Computed values

Q: What does BLYP give for trigonal IrNiCu9Al (P3m1)?
A: The calculated bandgap energy is 0.00 eV.

Task: estimate the CAM-B3LYP result for rhombohedral ZnInPTe (R3m) (constrained to the ZnInPSe lattice).
Answer: calculated bandgap energy 4.28 eV

Task: estimate the LDA result for tetragonal Ba2ScTaO6 (P4/mmm) (uniaxially strained by -0.5% along [001]).
Answer: calculated bandgap energy 1.02 eV
Measurements on unstrained Ba2ScTaO6 (Fm-3m) find a band gap of 4.66 eV (powder, diffuse reflectance).

Task: estimate the HSE result for hexagonal Nb6FeAl2 (P-62m).
Answer: calculated bandgap energy 0.00 eV

Q: What does LDA give for Co5Pd (P4/mmm)?
A: The calculated bandgap energy is 0.00 eV.

Task: estimate the revTPSS result for orthorhombic YNiSn2 (Cmcm).
Answer: calculated bandgap energy 0.00 eV

Q: What does PBE0 give for YRhH6 (R-3m)?
A: The calculated bandgap energy is 2.59 eV.

Q: What does HSE give for tetragonal HfNbN (P4/nmm)?
A: The calculated bandgap energy is 0.00 eV.

Task: estimate the HSE result for Ge2Zn2SeTe3 (P3m1).
Answer: calculated bandgap energy 0.50 eV

Q: What does r²SCAN-L give for Co3B2 (P4/mbm) (at 6 GPa)?
A: The calculated bandgap energy is 0.00 eV.

Task: estimate the HSE result for orthorhombic V6Cr5In (Immm) (constrained to the V6Cr5Al lattice).
Answer: calculated bandgap energy 0.00 eV

Q: What does PBEsol+DMFT give for monoclinic CoAgRu6 (P2/m)?
A: The calculated bandgap energy is 0.00 eV.

Q: What does r²SCANh give for LiMnO4 (Cmcm)?
A: The calculated bandgap energy is 2.48 eV.

Q: What does HSE give for hexagonal MgHf2B6 (P6/mmm)?
A: The calculated bandgap energy is 0.00 eV.

Task: estimate the r²SCAN+rVV10 result for Sc2Fe4SiGeC2 (Amm2).
Answer: calculated bandgap energy 0.00 eV

Q: What does PBEsol+SOC give for cubic Co (Fm-3m) (uniaxially strained by -2% along [001])?
A: The calculated bandgap energy is 0.00 eV.
When unstrained Co (A1, Fm-3m) is measured, the band gap is 0 eV (metallic, no gap).

Task: estimate the r²SCANh result for triclinic KGaBr6 (P1) (uniaxially strained by -2% along [001]).
Answer: calculated bandgap energy 3.16 eV

Task: estimate the GGA-PBEsol result for rhombohedral Lu8O8H7F (R3m) (at 10 GPa).
Answer: calculated bandgap energy 2.82 eV

Task: estimate the HSE result for rhombohedral GeSnSTe (R3m).
Answer: calculated bandgap energy 0.71 eV

Task: estimate the HSE result for tetragonal La3Zn2N3P2 (I4/mmm).
Answer: calculated bandgap energy 0.00 eV

Task: estimate the HSE result for orthorhombic BaIr2Ga5 (Immm) (constrained to the BaNi2Ga5 lattice).
Answer: calculated bandgap energy 0.00 eV

Task: estimate the r²SCAN+rVV10 result for rhombohedral VSn2S6 (R-3).
Answer: calculated bandgap energy 0.00 eV

Q: What does GGA-PBEsol give for rhombohedral Ag2HfTeO6 (R3)?
A: The calculated bandgap energy is 0.47 eV.

Task: estimate the TM result for hexagonal Hf3Ti3CoSeS (P-6).
Answer: calculated bandgap energy 0.00 eV